{"compound": "Li2Pt", "space_group": "P6_3/mmc, hexagonal", "method": "DFT (PBEsol)", "atomic volume [Å3/atom]": 13.2, "lab value": "Li2Pt (P6/mmm): volume = 13.52 Å³/atom (diffraction)"}
{"compound": "TaWCo6", "space_group": "P-6m2, hexagonal", "method": "DFT (PBEsol)", "atomic volume [Å3/atom]": 11.4}
{"compound": "TiGeO4", "space_group": "F-43m", "system": "at 4.5 GPa", "method": "MACE-MPA-0+D3(BJ) (machine-learned potential)", "remark": "without LO-TO splitting", "highest optical phonon frequency at Γ [1/cm]": 1018}
{"compound": "hcp Ru", "system": "under biaxial strain of +0.75% in the (10-10) plane", "method": "DFT-LDA", "atomic volume [Å3/atom]": 13.1, "lab value": "unstrained Ru (P63/mmc): volume = 13.55 Å³/atom (diffraction)"}